DFT results

According to DFT (PBEsol), tetragonal Cu4P2BrCl (space group I-4) has a near-Fermi-level density of states (DOS, window half-width ≈ 0.2 eV) of 0.405 states/eV per atom.

According to DFT (PBEsol), tetragonal Ga2TeS (space group P4/mmm) has a cell volume per atom of 21.2 A^3/atom.

According to BEEF-vdW, rhombohedral Sc2Co3Ga (space group R-3m) has a near-Fermi-level density of states (DOS, window half-width ≈ 0.2 eV) of 1.159 states/eV per atom.

At the HSE06 hybrid DFT level, CaAu2Sn7 (space group I4/mmm) (+1.5% uniaxial strain along [001]) shows a cell volume per atom of 26.3 A^3/atom.

According to HSE06 hybrid DFT, trigonal BaLa2Se3 (space group P-3m1) has a calculated E_gap of 0.00 eV.

According to HSE06 hybrid DFT, cubic Pd7Cd (space group Fm-3m) (ε_biax = +2.4% in the (110) plane) has a calculated E_gap of 0.00 eV.

According to r²SCAN+SOC, tetragonal NaAu3ZrTe4 (space group P-42m) has an average electron effective mass of 0.44 mₑ.

At the r2SCAN meta-GGA level, tetragonal Ba2CaCu2Tl2O8 (space group I4/mmm) (+2.4% strain along [100], no Poisson relaxation) shows a near-Fermi-level density of states (DOS, window half-width ≈ 0.4 eV) of 0.137 states/eV per atom, a strain energy per atom of 3.617 meV atom⁻¹ and a longitudinal stress in uniaxial tension (+) or compression (−) of 3.680 GPa.

At the DFT-LDA level, tetragonal TaAg5Zn4 (space group P4/mmm) shows a near-Fermi-level density of states (DOS, window half-width ≈ 0.2 eV) of 0.384 states/eV per atom.

According to Stillinger-Weber (force field), trigonal Zn7HgSe7Te (space group P3m1) has a C44 of 22.42 GPa, an isotropic Poisson ratio (VRH) of 0.318, a longitudinal sound speed in the polycrystalline material of 4.321 km s⁻¹, a transverse sound velocity vt of the polycrystalline aggregate of 2.232 km s⁻¹ and a θD from the mean sound velocity of 257.4 K.

According to DFT (PBEsol), trigonal Ru2Pt7 (space group P-31m) has a cell volume per atom of 14.6 A^3/atom.

According to MACE-MPA-0+D3(BJ) (machine-learned potential), PbH3Br (space group Cmc21) (remark: doubtful: it relaxed to a cell whose proportions differ from the given one's by over 8%) has a bulk modulus B0 of 5 GPa.

Experimentally, unstrained C14H14N4O6 (P-1) has a volume of 9.08 Å³/atom (100 K, diffraction). According to rVV10, triclinic C14H14N4O6 (space group P-1) (ε_[100] = +3%, uniaxial) has a cell volume per atom of 8.9 A^3/atom.

According to r2SCAN meta-GGA, tetragonal Rb5RhTeO2 (space group P4/mmm) has an average electron effective mass of 0.77 mₑ.

According to N12, CoNi3 (space group P-6m2) (+1% biaxial strain in the (0001) plane) (remark: doubtful: the average over energy may be far from the value at the Fermi level itself, and can even change the other way) has a near-Fermi-level density of states (DOS, window half-width ≈ 0.2 eV) of 1.499 states/eV per atom.

According to r2SCAN meta-GGA, orthorhombic Hf3NbO8 (space group Cmmm) (+4.5% strain along [010], no Poisson relaxation) has a nearest-neighbor distance averaged over all atoms of 2.209 Å, a distance from niobium to the closest atom in its first coordination shell of 2.204 Å and a maximum distance from Nb to its first-shell neighbors of 2.209 Å.

According to DFT-LDA, tetragonal Ta5W4Al (space group P4/mmm) has a near-Fermi-level density of states (DOS, window half-width ≈ 0.2 eV) of 0.517 states/eV per atom.

According to DD-r²SCANH, monoclinic GeIBr2 (space group C2/m) (under 3 GPa) has a calculated smallest direct gap of 3.899 eV.

According to DFT (PBEsol), hexagonal BaPd3Ni2 (space group P6/mmm) has a crystallographic density Dx of 9.315 g/cm^3, a nearest-neighbor distance averaged over all atoms of 2.638 Å, a unit-cell parameter a of 5.450 Å, a lattice parameter c of 3.978 Å and an average of the 8 shortest interatomic distances from the Pd site of 2.630 Å.

At the PET-OMat-S (machine-learned potential) level, Nb4CrMn3 (space group P4/mmm) shows a C44 of 57.75 GPa, an isotropic Poisson ratio (VRH) of 0.329, a longitudinal sound speed in the polycrystalline material of 6.083 km s⁻¹, a transverse sound velocity vt of the polycrystalline aggregate of 3.072 km s⁻¹ and a θD from the mean sound velocity of 419.4 K.

At the r2SCAN meta-GGA level, monoclinic VZnCd2Ga3 (space group C2/m) shows a formation enthalpy of 0.00 eV atom⁻¹.

At the HLE16 level, tetragonal MgBeZn2S4 (space group I-42m) shows a median optical excitation energy of 7.967 eV.

At the DFT-LDA level, trigonal CoAg3C6N6 (space group P-31m) shows a calculated E_gap of 3.12 eV.

According to r²SCAN+rVV10, trigonal W2VSe4Te2 (space group P3m1) has a magnetic moment per atom of 0.11 μB/atom.

At the r2SCAN meta-GGA level, BaCaSbH (space group P63mc) shows a crystallographic density Dx of 3.785 g/cm^3, a nearest-neighbor distance averaged over all atoms of 2.644 Å, a unit-cell parameter a of 5.107 Å, a lattice parameter c of 11.66 Å and an average of the 3 shortest interatomic distances from the Sb site of 3.066 Å.

According to PBEsol0, TiSn3SSe7 (space group P3m1) (+0.75% biaxial strain in the (0001) plane) has a calculated E_gap of 1.42 eV.

According to vdW-DF-C09, rhombohedral ScGeSbSe4 (space group R3m) (remark: doubtful: the gap is so narrow that the bands may be crossed or inverted) has a calculated smallest direct gap of 0.283 eV.

According to TASK, monoclinic BaSCl (space group C2/m) has a calculated E_gap of 3.27 eV.

At the DFT (PBEsol) level, tetragonal VMoCo8 (space group P4/m) shows a near-Fermi-level density of states (DOS, window half-width ≈ 0.2 eV) of 1.396 states/eV per atom, a spin polarization near EF of -21.80 %, a Hill shear modulus of 114.4 GPa, a Young's modulus (Voigt–Reuss–Hill average) of 294.9 GPa, a C11 of 355.3 GPa and a C12 of 142.8 GPa.

According to HSE06 hybrid DFT, rhombohedral BaB2PbO6 (space group R-3) has a unit-cell parameter a of 5.099 Å, a lattice parameter c of 18.16 Å, a crystallographic density Dx of 5.629 g/cm^3 and a nearest-neighbor distance averaged over all atoms of 1.587 Å.

At the HSE06 hybrid DFT level, cubic HfLi4Zn (space group F-43m) shows a near-Fermi-level density of states (DOS, window half-width ≈ 0.2 eV) of 0.239 states/eV per atom.

According to N12-SX, trigonal FrKNaSb (space group P-3m1) has a calculated E_gap of 0.66 eV.